First-principles data

Within HSE06 hybrid DFT, VOF (Pnma) is found to have a calculated maximum bandgap in the neighbourhood of the Fermi energy of 3.057 eV, a calculated electronic gap between occupied and empty levels of 3.057 eV and a maximum atom-resolved spin moment of 1.702 μB.
A Sb-for-S substitution in Mg6SSe5 (No. 12) (1 in 4) was studied in HSE06 hybrid DFT (remark: doubtful: a hybrid seldom loses a moment, so this one has probably kept a false state from its start), where its calculated maximum bandgap in the neighbourhood of the Fermi energy equals 1.535 eV, its calculated electronic gap between occupied and empty levels equals 0.000 eV, its total spin moment per cell equals 0.000 μB and its maximum atom-resolved spin moment equals 0.000 μB.
Mg3Cd3Se5Te (No. 156) was studied in r2SCANh, where its calculated maximum bandgap in the neighbourhood of the Fermi energy equals 1.514 eV and its calculated electronic gap between occupied and empty levels equals 1.514 eV.
In experiments on undoped Cu2CdSnSe4 (I-42m), the band gap is 0.98 eV. A P-for-Cu substitution in stannite copper cadmium tin selenide (No. 121) (1 in 10) was studied in HSE06 hybrid DFT (remark: doubtful: this method may have relaxed the cell to another structure than the given one), where its calculated maximum bandgap in the neighbourhood of the Fermi energy equals 0.980 eV and its calculated electronic gap between occupied and empty levels equals 0.980 eV.